Computed values

Compound & Space group & System & measured & Method & Remark & Result \\
\hline
Be1 Co1 & Pm-3m & - & - & WC & - & average DOS within approximately ±0.4 eV of the Fermi level 0.900 states/eV per atom; near-E_F spin polarization -33.48 %; highest spin moment of any atom 0.330 μB \\
Ru (elemental ruthenium) & Fm-3m & neutral lattice vacancy (VRu), 27-atom supercell, referenced to the pure elements & - & AM05 & doubtful: it includes the strain energy of another functional's geometry & defect formation enthalpy ΔH_f 2.82 eV \\
MoN & P63/mmc & neutral C interstitial, 32-atom cell & - & vdW-DF & - & average DOS within approximately ±0.4 eV of the Fermi level 0.372 states/eV per atom \\
C1b NiMnSb & - & Cu-on-Ni substitution (CuNi), 12.5% Cu-doped & - & PW91 & doubtful: the average over energy may be far from the value at the Fermi level itself, and can even change the other way & near-E_F spin polarization 68.95 % \\
Ga1 N3 Sc1 Y1 & P3m1 & Cd-on-Ga substitution (CdGa), substitution level 1/4 & - & GGA-PBEsol & - & cell parameter a 3.270 Å; length of lattice vector c 7.719 Å; ⟨d_NN⟩ (dopant site, 6-fold coordination) 2.328 Å; change in cell volume per atom 2.688 % \\
As3 In5 Sb2 & I-4m2 & (100) face, d_slab = 4.4 Å & - & GGA-PBEsol & - & electron affinity (EA) 3.83 eV \\
In2BP2As & I-4m2 & (100) surface, 3.8 Å film & - & r²SCAN & - & electron affinity (EA) 3.99 eV \\
chalcopyrite CGSe & - & - & band gap 1.7 eV (chalcopyrite, direct) & HSE & - & calculated minimum direct band gap 1.148 eV \\
Fe1 Ni1 Pt1 & P3m1 & (11-20) face, d_slab = 6.6 Å & - & EAM (force field) & - & surface energy γ 2.46 J/m^2 \\
Ge1 Pd1 Pt3 Si3 & Pm & neutral antisite Pt on the Pd sublattice (PtPd), calculated in a cell of 32 atoms & - & GGA-PBEsol & - & avg. 1NN radial relaxation around the defect (+ outward, − inward) 0.008 Å; largest host-atom relaxation distance 0.044 Å \\
wurtzite CdTe & P63mc & (11-20) surface, 11.6 Å film & CdTe (wurtzite, P63mc): band gap 1.53 eV (nanostructure, micro-photoluminescence) & GGA-PBE & - & calculated VBM–CBM gap 1.40 eV \\
Ga2NP & P3m1 & S substituting for N, 1 in 9 & - & GGA-PBEsol & - & average DOS within approximately ±0.4 eV of the Fermi level 0.062 states/eV per atom \\
As2 O9 Si3 & P6_3/m & neutral As vacancy (VAs), calculated in a cell of 28 atoms & - & LDA & - & M_tot per cell 3 μB; highest spin moment of any atom 0.885 μB \\
PbBr2 (plumbous bromide) & P6_3mc & sheet, 1L nanosheet & - & rVV10 & - & CBM effective mass 0.32 m₀ \\
Ge2 Mn6 Si2 Sn2 Y1 & P6/mmm & - & - & r²SCAN & doubtful: it includes the strain energy of another functional's geometry & ΔH_mix relative to YMn6Sn4Ge2 (P6/mmm) and YMn6Si4Ge2 (P6/mmm) 67.97 meV per atom \\
anti-CdCl2-type yttrium hypocarbide & - & (11-20) face, d_slab = 7.2 Å & Y2C (R-3m): work function 2.9 eV (polycrystal, photoelectron spectroscopy) & GGA-PBE & - & E_vac − E_F 2.78 eV \\
Se4 Sn1 Ta1 & P-3m1 & Sb-on-Sn substitution (SbSn), substitution level 1/4 & - & r²SCAN+rVV10 & - & average DOS within approximately ±0.4 eV of the Fermi level 0.364 states/eV per atom \\
Mg5 O6 Zn1 & Amm2 & neutral O vacancy (VO) (site 5 of 6), 48-atom supercell, referenced to the pure elements & - & revPBE+D3(BJ) & doubtful: it includes the strain energy of another functional's geometry & defect formation enthalpy ΔH_f 5.79 eV \\
Al2 F9 Ga1 & P-3m1 & - & - & GGA-PBEsol & doubtful & hole conductivity effective mass (directional harmonic mean) 2.295 m₀ \\
HfZrNbN3 & Imm2 & (010) surface, 6.8 Å film & - & GGA-PBE & - & mean NN distance 2.181 Å; film thickness (nucleus to nucleus) 4.760 Å; smallest interatomic separation 2.033 Å \\
Co2 Fe1 & P-3m1 & (0001) face, d_slab = 18.5 Å & - & GGA-PBE & - & mean NN distance 2.495 Å; film thickness (nucleus to nucleus) 16.44 Å; smallest interatomic separation 2.479 Å \\
Au1 In1 Se1 Te1 & R3m & (11-20) face, d_slab = 6.8 Å & - & PET-OMat-S (machine-learned potential) & - & surface energy γ 0.16 J/m^2 \\
Ga1 In1 Se2 & R3m & - & - & r²SCAN & doubtful: it includes the strain energy of another functional's geometry & formation energy from the elements -0.65 eV per atom \\
Cd1 O2 Zn1 & R3m & (11-20) face, d_slab = 6.6 Å & - & LDA & - & electron affinity (EA) 5.17 eV \\